Simulation summary

Within LDA, cubic PbTiO3 in Pm-3m (started as Pmmm) is found to have a V/N of 11.7 Å³ per atom. Experimentally, PbTiO3 (P4mm) has a volume of 12.63 Å³/atom (diffraction).
Within SCAN, ordered Ba0.5Ca0.5FeO3 in No. 123 (spins ferromagnetic) (remark: doubtful) is found to have a DOS within ~0.2 eV of EF of 0.172 states/eV per atom and a spin polarization around the Fermi energy of 5.15 %.
CuPt-ordered GaP0.5As0.5 (+1.5% biaxial strain in the (0001) plane) was studied in PET-MAD-S 1.6 (machine-learned potential), where its ΔE vs. the undeformed cell equals 4.748 meV/atom and its avg. in-plane stress (+ = tension) equals 2.314 GPa.
Within PBE, Mn2RhC2 in No. 63 is found to have a largest local magnetic moment (spin contribution) of 3.330 Bohr magnetons.
Within PBE, ScTaC2 in No. 166 (+1.6% biaxial strain in the (0001) plane) is found to have a DOS within ~0.2 eV of EF of 0.151 states/eV per atom, a Fermi-surface average of vF of 5.894 10⁵ m/s, a ΔE vs. the undeformed cell of 8.966 meV/atom and an avg. in-plane stress (+ = tension) of 7.918 GPa.
Ba2SrIrO6 in No. 225 was studied in PBE, where its V/N equals 16.2 Å³ per atom. When Ba2SrIrO6 (R-3m) is measured, the volume is 15.63 Å³/atom (298 K, diffraction).
AgZrS2 in R3m was studied in PBE, where its mass density equals 5.563 g/cm³, its ⟨dNN⟩ equals 2.643 Å, its cell length a equals 3.628 Å, its c lattice constant equals 20.67 Å and its average distance from the Ag site to its 6 nearest neighbors equals 2.821 Å.
RbAgF3 in No. 221 (started as I4/mcm) was studied in SevenNet-0 (machine-learned potential), where its heat of formation equals -1.84 eV per atom.
Within PBE, Tm9V4Ru in No. 194 is found to have a heat of formation of 0.07 eV per atom.
ordered Cd0.5Mg0.5S0.5Te0.5 in No. 160 (+1% biaxial strain in the (10-10) plane) was studied in PET-MAD-S 1.6 (machine-learned potential), where its V/N equals 29.1 Å³ per atom.
Within MACE-MPA-0 (machine-learned potential), ordered Ge0.5Sn0.5S0.5Se0.5 in No. 123 is found to have a lowest zone-centre optic mode frequency (negative when imaginary) of -141.4 cm-1.
Ga2NSb in No. 156 was studied in revPBE+D3(BJ), where its V/N equals 19.0 Å³ per atom.
Within WC, 2H-barium manganite in No. 194 (spins alternating (0001) planes) (remark: doubtful: it includes the strain energy of another functional's geometry) is found to have a ΔE vs. FM start of -271.0 meV per Mn atom.
Within PBEsol, ordered Hf0.5Zr0.5O2 in No. 115 (+1.5% biaxial strain in the (001) plane, other dimensions held) is found to have a lowest zone-centre optic mode frequency (negative when imaginary) of 44.95 cm-1 and a mean clamped-ion dielectric constant of 5.371.
Within PBEsol, a sheet of ZrTiSeS3O2 (remark: doubtful) is found to have an E_vac − E_VBM of 5.20 eV.
monoclinic HfO2 in P21/c (+1.8% shear strain between [001] and [010]) was studied in optB88-vdW (remark: doubtful), where its hole effective mass (harmonic mean over directions) equals 2.235 m_e.
Within SevenNet-l3i5 (machine-learned potential), LaAuSn in P63mc is found to have a heat of formation of -0.88 eV per atom.
CaPd2As2 in I4/mmm was studied in r2SCAN, where its DOS within ~0.2 eV of EF equals 0.374 states/eV per atom.
Within PBEsol, Al3NPAs in No. 156 is found to have a cell length a of 3.657 Å, a c lattice constant of 9.100 Å, a mass density of 3.164 g/cm³, a ⟨dNN⟩ of 2.149 Å, a shortest center-to-vertex distance in the P coordination polyhedron of 2.296 Å and a longest center-to-vertex distance in the P coordination polyhedron of 2.350 Å.
NbWSe2Te2 in No. 187 was studied in PBE (remark: doubtful: it includes the strain energy of another functional's geometry), where its heat of formation equals -0.43 eV per atom.
Within PBEsol, Cd2STe in P3m1 (+1% biaxial strain in the (0001) plane) is found to have a lowest zone-centre optic mode frequency (negative when imaginary) of 32.06 cm-1.
TiGeSiO6 in No. 3 was studied in LDA, where its calculated energy gap equals 4.19 eV.
Within MACE-MPA-0 (machine-learned potential), Pt4AgCuIn2 in No. 123 (-4.5% uniaxial strain along [110]) is found to have a ΔE vs. the undeformed cell of 20.96 meV/atom and an applied uniaxial stress (σ > 0 for tension) of -9.886 GPa.
wurtzite Si0.5Ge0.5 was studied in SCAN, where its effective mass of electrons equals 0.28 m_e.
Within r2SCANh, CaMnF4 in No. 140 (+2.4% biaxial strain in the (001) plane) is found to have a largest local magnetic moment (spin contribution) of 4.236 Bohr magnetons.
Within PBE+U, an atomically thin sheet of FeBrCl is found to have an E_vac − E_CBM of 4.04 eV.
Within PBEsol+D3, ordered CdS0.5Se0.5 in No. 115 (+2% uniaxial strain along [100], other dimensions held) is found to have a ΔE vs. the undeformed cell of 2.811 meV/atom and an applied uniaxial stress (σ > 0 for tension) of 1.699 GPa.
ordered Sn0.2Ge0.4Si0.4 in No. 160 (-3.6% biaxial strain in the (0001) plane) was studied in GFN1-xTB (tight binding), where its ΔE vs. the undeformed cell equals 21.52 meV/atom and its avg. in-plane stress (+ = tension) equals -3.576 GPa.
Nb4AlTe8 in No. 216 (-3% biaxial strain in the (111) plane) was studied in PBEsol, where its cell length a equals 10.96 Å, its mass density equals 7.176 g/cm³, its ⟨dNN⟩ equals 2.653 Å, its shortest center-to-vertex distance in the Te coordination polyhedron equals 2.600 Å, its longest center-to-vertex distance in the Te coordination polyhedron equals 2.947 Å and its strain along the (111) plane normal equals 3.077 %.
Within PBE, Hf2ZrNb2N5 in No. 166 (-2% biaxial strain in the (0001) plane) is found to have a cell length a of 3.111 Å, a c lattice constant of 39.89 Å, a mass density of 10.49 g/cm³, a ⟨dNN⟩ of 2.224 Å, a shortest center-to-vertex distance in the N coordination polyhedron of 2.211 Å and a longest center-to-vertex distance in the N coordination polyhedron of 2.302 Å.
Within PET-OMAD-S (machine-learned potential), InGa3Al2P6 in No. 8 is found to have a θD from elastic constants of 394.2 K.
LaPt5 in No. 191 (-1.6% uniaxial strain along [1-100]) was studied in LDA, where its calculated energy gap equals 0.00 eV. As measured, unstrained LaPt5 (CaCu5 type, P6/mmm) has a band gap of 0 eV (a metal, no gap).